Simulation summary

Ni2O4Si spinel, at 5 gigapascals by rigid-ion Morse (force field) => volume 9 Å³/atom [experimental value: Ni2O4Si (Fd-3m) at ambient pressure: volume = 9.30 Å³/atom (293 K, diffraction)]
B8 AlAs, uniaxial ε_[0001] = +2%, ε⊥ = 0 by DFT-PBEsol => density of states within about 0.2 eV of the Fermi energy 0.238 states/eV per atom, average electron speed at the Fermi level 6.086 10⁵ m/s, E(ε) − E(0) 2.900 meV/atom, longitudinal stress in uniaxial tension (+) or compression (−) 2.926 GPa
rhombohedral F3In (space group R-3c, No. 167) by DFT-PBEsol (remark: without LO-TO splitting) => top zone-centre optical mode 585 1/cm
BaAuF5 (space group P-1) by DFT-PBEsol => enthalpy of formation -2.3 eV atom⁻¹
rhombohedral MgRu4Ti3 (space group R-3m, No. 166) by rMS-RPBEl (remark: doubtful: it includes the strain energy of another functional's geometry) => enthalpy of formation -0.6 eV atom⁻¹
tetragonal CrCuPt2 (space group P4/mmm, No. 123) by BEEF-vdW => enthalpy of formation -0.3 eV atom⁻¹
Ni2CuIn (space group Fm-3m) by DFT-HSE06 => enthalpy of formation -0.1 eV atom⁻¹
orthorhombic Fe5SiSn2 (space group Cmmm, No. 65) by vdW-DF-cx (remark: not the ground state) => net magnetic moment μ 0.2 μ_B/atom